- Ag3Sc2InSe6 (C2/m): optB88-vdW volume 27.7 Å³ per atom
- AlIn3PAs3 (P3m1): DFT (r2SCAN) volume 26.3 Å³ per atom
- SnSi4Ge2C (Cm), -1.5% biaxial strain in the (001) plane: HISS volume 18.6 Å³ per atom
- indium gallium phosphide InGa3P4 (R3m): optB86b-vdW volume 21.8 Å³ per atom
- tantalum telluride TaTe4 (P4/mcc): vdW-DF3-opt1 volume 29.0 Å³ per atom; vs measured: TaTe4 (P4cc): volume = 28.89 Å³/atom (diffraction)
- ZrBa2Li2SeS4 (C2/m): DFT (r2SCAN) volume 24.5 Å³ per atom
- ZnSr2O2Cl2 (C2/m): MACE-MPA-0 (machine-learned potential) volume 21.1 Å³ per atom
- Ru-Rh-Pt compound RuRh2Pt (I-4m2): hybrid DFT (HSE06) volume 13.8 Å³ per atom
- Pt3Se4S4 (R3): MACE-MPA-0 (machine-learned potential) volume 19.7 Å³ per atom
- CdSbP (P1): MACE-MPA-0 (machine-learned potential) volume 27.9 Å³ per atom
- CsCl-type FeSi, +2% biaxial strain in the (001) plane: DFT (LDA) volume 10.2 Å³ per atom
- MoSi2-type AlAu2: DFT (LDA) volume 15.9 Å³ per atom